crystal & space group & case & method & remark & computed E$_{gap}$ [eV] & experimental value \\
\hline
ordered In$_{0.25}$Al$_{0.75}$P & P2$_1$, #4 & - & r²SCANh & - & 2.60 & - \\
cesium copper chloride (CsCu$_2$Cl$_3$) & Cmcm, #63 & - & HSE & - & 3.70 & CsCu2Cl3 (Cmcm): optical gap 4.33 eV (film, 90 K, optical absorption) \\
BaTeO$_4$ & C2/c, #15 & - & r²SCAN & - & 3.08 & - \\
CuHg$_2$AsSe$_4$ & Cm, #8 & - & r²SCAN+rVV10 & - & 0.87 & - \\
Ca-Co-Ir compound CaCoIr & Imma, #74 & - & r²SCAN & - & 0.00 & - \\
PrOs2 & Fd-3m & - & GGA-PBE & 4f levels left out & 0.00 & - \\
Gd-Re-Ru compound Gd$_2$ReRu$_3$ & P6$_3$/mmc, #194 & - & r²SCAN & - & 0.00 & - \\
TaTcO$_4$Cl$_4$ & Cmm2, #35 & nonmagnetic calculation & vdW-DF3-opt2 & - & 1.04 & - \\
potassium copper carbide (K$_3$CuC$_4$) & Ibam, #72 & - & DD-r²SCANH with spin-orbit coupling & - & 5.59 & - \\
TlAg$_2$PO$_4$ & I-42m, #121 & - & HSE & - & 3.24 & - \\
tantalum chloride (Ta$_3$Cl$_7$) & Cmce, #64 & - & HSE & - & 1.81 & - \\
Pb$_2$CdO$_2$Br$_2$ & C2/m, #12 & - & DD-r²SCANH with spin-orbit coupling & - & 3.60 & - \\
Na3AlF6 & R3 & - & HSE & - & 9.20 & - \\
cadmium aluminum telluride (Cd$_2$Al$_2$Te$_5$) & P1, #1 & - & HSE & - & 2.36 & - \\
Sr$_2$AuBrF$_2$ & P4mm, #99 & - & GGA-PBE & - & 2.88 & - \\
scheelite-type KIO$_4$ & - & - & HSE & - & 4.44 & - \\
cesium strontium chloride (CsSrCl$_3$) & Cmcm, #63 & - & HSE & - & 6.67 & - \\
RuSi$_4$P$_4$ & Cc, #9 & - & HSE & - & 1.73 & RuSi4P4 (P1): optical gap 1.9 eV (at an unstated temperature, by diffuse reflectance) \\
Cs2BiNbO6 & C2/m & - & r²SCAN & - & 2.19 & - \\
Ba$_2$AsI & R-3m, #166 & - & DD-RSH-CAM with spin-orbit coupling & - & 2.20 & - \\
ordered K$_{0.5}$Li$_{0.5}$NO$_3$ & R-3, #148 & - & r²SCAN+rVV10 & - & 3.49 & - \\
TlAgO$_2$F$_2$ & P-1, #2 & - & r²SCAN & - & 0.59 & - \\
BaAl2Se4 & I422 & - & HSE & - & 4.14 & - \\
aragonite CaCO3 & Pnma & - & HSE & - & 6.21 & - \\